## NaCrTiS4 in Cm, at 5 GPa
LDA results
total magnetic moment per atom: 0.43 Bohr magnetons per atom

## stannite Cu2MnSnS4, +1% biaxial strain in the (110) plane
HSE06 results
total magnetic moment per atom: 0.62 Bohr magnetons per atom
experiment: unstrained Cu2MnSnS4 (I-42m): saturation moment per atom = 0.5875 μB (in a saturating field, 1.4 K, vibrating-sample magnetometry)

## C2CuN2S2 in P2_1/c
r2SCAN+D3(BJ) results
total magnetic moment per atom: 0.14 Bohr magnetons per atom

## Fe2RuGa3 in P4/mmm
HSE06 results
remark: doubtful: it relaxed to a cell whose proportions differ from the given one's by over 8%
total magnetic moment per atom: 0.96 Bohr magnetons per atom

## Fe2In3 in P-3m1
MS-PBEl results
total magnetic moment per atom: 0.92 Bohr magnetons per atom

## NdScSi in I4/mmm
PBEsol+SOC results
total magnetic moment per atom: 1.32 Bohr magnetons per atom

## CoBi2O6 in P-31m
r2SCAN+rVV10 results
total magnetic moment per atom: 0.34 Bohr magnetons per atom

## MnAgZnIn in P4mm
r2SCAN results
total magnetic moment per atom: 0.89 Bohr magnetons per atom